crystal; space group; case; theory; remark; result; lab value
InGaSe3S2; P1, No. 1; -; r²SCAN+rVV10; -; atomic volume 25 A^3/atom; -
BaAg2GeTe4; I222; -; derived from Boltzmann transport at a constant relaxation time (r²SCAN's bands fitted to HSE06's, with spin-orbit coupling), and from Boltzmann transport with scattering in proportion to the density of states (r²SCAN's bands fitted to HSE06's, with spin-orbit coupling); -; undoped Seebeck coefficient at 300 K on which both scattering models agree 10 uV/K; -
NaSn2S4; Fd-3m; -; r²SCAN+rVV10; -; "density ρ 3.83 g/cm^3; energy relative to the most stable decomposition products 108 meV/atom; cohesive energy Ec 3.55 eV/atom; density of states at the Fermi energy 0.50 per eV per atom"; -
gallium; R-3m, No. 166; -; r2SCAN meta-GGA; -; atomic volume 18 A^3/atom; Ga (Cmcm): volume = 18.68 Å³/atom (257 K, diffraction)
TiTa17C9; R3m; -; r2SCAN meta-GGA; -; net magnetization 0.0 Bohr magnetons per atom; -
wurtzite zinc sulfide; -; -; r2SCAN meta-GGA; -; "density ρ 4.13 g/cm^3; energy relative to the most stable decomposition products -597 meV/atom; cohesive energy Ec 3.19 eV/atom"; "density = 4.09 g/cm³ (wurtzite 2H, X-ray density); ZnS (phase not stated): cohesive energy = 615.51 kJ/mol (atomisation enthalpy at 298 K)"
Ba2BiAlS5; Pnma, No. 62; gap: own, wavelength: 248, period: 100, width: 30, height: 150; r²SCAN, with independent particles; -; "n_film(248 nm) 2.60; film k at 248 nm 1.20"; -
Li3Zr4Pt4In3Sn; R3m, No. 160; -; r²SCAN+rVV10; -; net magnetization 0.0 Bohr magnetons per atom; -
ZnPdO3(0001) surface; R-3, No. 148; -; r²SCAN+rVV10; -; valence band maximum below the vacuum level 6.7 eV; -
Nb4ReN2; I4/mmm, No. 139; -; r2SCAN meta-GGA; -; net magnetization 0.0 Bohr magnetons per atom; -
Zn2CoS3; I-4m2; -; r²SCAN+rVV10; -; "density ρ 4.20 g/cm^3; energy relative to the most stable decomposition products 12 meV/atom; cohesive energy Ec 3.73 eV/atom"; -
Li3Zr4Ni4In3Pb; R3m, No. 160; -; HSE06 hybrid DFT; -; "theoretical Eg (direct) 1.05 eV; density ρ 7.89 g/cm^3; energy relative to the most stable decomposition products 16 meV/atom"; -
Ca3La7Ce3N13(31-42) surface; R3, No. 146; -; r2SCAN meta-GGA; -; surface energy 0.7 J/m2; -
Ti3NbN4; Pm-3m, No. 221; -; r2SCAN meta-GGA; -; "r2SCAN square-wire resistivity ρ (w = 8 nm, T = 300 K, any SOC correction included) 30.2 μΩ·cm; τ_Drude (300 K, r2SCAN, SOC-corrected where applicable) 2.7 fs; Ziman resistivity ρe-ph at T = 77 K (r²SCAN plus SOC correction, if any) 3.21 μΩ·cm; plasma frequency (r2SCAN, with any SOC correction) 8.38 eV; temperature coefficient of the phonon-limited resistivity at 300 K (r2SCAN, with any spin-orbit correction) 0.391 % per K; resistivity anisotropy ρ_max/ρ_min (r2SCAN, with any spin-orbit correction) 1.00"; -
Sn4Ge4SeS7; P21, No. 4; -; rev-vdW-DF2; -; atomic volume 23 A^3/atom; -
titanium dioxide; C2/m, No. 12; -; HSE06 hybrid DFT; -; theoretical Eg (direct) 4.78 eV; TiO2 (anatase, I41/amd): smallest direct gap = 3.5 eV
ScCoB2; Cmcm; -; DFT (PBEsol); -; bulk resistivity at room temperature 17 μΩ·cm; -
Ti3Fe2Ru; P-3m1, No. 164; -; r2SCAN meta-GGA; -; atomic volume 13 A^3/atom; -
AlSiCN; P3m1; temperature: 300, grain: 20; Boltzmann equation in PET-MAD, on a structure that the potential relaxed and DFT didn't; -; "isotropic average of the lattice thermal conductivity κl at 300 K from MLP-based BTE calculations 233.42 W/(m K); κL along the highest-κL direction (BTE, MLIP, 300 K) 255.14 W/(m K); κL along the lowest-κ direction at 300 K (MLIP, BTE) 189.96 W/(m K); max-to-min anisotropy ratio of the phonon thermal conductivity at 300 K from BTE calculations with a machine-learned force field 1.34; average lattice thermal conductivity without isotope scattering at 300 K from the Boltzmann transport equation with a machine-learned interatomic potential 242.93 W/(m K); average phonon linewidth-to-frequency ratio at 300 K from the Boltzmann transport equation with a machine-learned interatomic potential 0.18 %"; -
Cu2Pd3O8; Pmn21, No. 31; -; r²SCAN+U; -; "shear modulus 39 GPa; E-modulus 107 GPa"; -
Ca3As2O6; P21/c; temperature: 300, mass of: As, mass: 209.0; Boltzmann equation in PET-MAD, on a structure that the potential relaxed and DFT didn't, with As's mass set to 209; -; "average lattice thermal conductivity at 300 K from the Boltzmann transport equation (machine-learned potential, mass of one element changed) 1.13 W/(m K); phonon thermal conductivity κph in the best heat-conducting direction at 300 K with the mass of one atomic species altered (Boltzmann transport, machine learning interatomic potential) 1.28 W/(m K); lattice thermal conductivity along the least conductive direction at 300 K (BTE, machine-learned potential, atomic mass of one element changed) 1.04 W/(m K); ratio of maximum to minimum directional lattice thermal conductivity at 300 K from the Boltzmann transport equation with a machine learning potential and a modified atomic mass for one element 1.23; directionally averaged lattice thermal conductivity of the isotopically pure crystal at 300 K from the Boltzmann transport equation using a machine-learned interatomic potential, with a modified mass for one element 1.14 W/(m K); phonon ⟨Γ/ω⟩ at 300 K (MLIP, BTE, modified mass for one element) 4.17 %"; -
bismuth arsenide; R3m, No. 160; -; r²SCAN+D4; -; "density ρ 8.41 g/cm^3; energy relative to the most stable decomposition products -44 meV/atom; density of states at the Fermi energy 0.02 per eV per atom"; -
Fe4Co3Sn; R-3m, No. 166; -; r2SCAN meta-GGA; -; "max. atomic moment 3.06 Bohr magnetons; magnetization 1.99 T; absolute value of the spin polarization at EF 65 %; FM stabilisation energy against the most favourable competing order 33 meV per magnetic atom"; -
TlPb6BiNiSi6O21; R3c, No. 161; -; r2SCAN meta-GGA; the magnetic order is undecided; net magnetization 0.1 Bohr magnetons per atom; -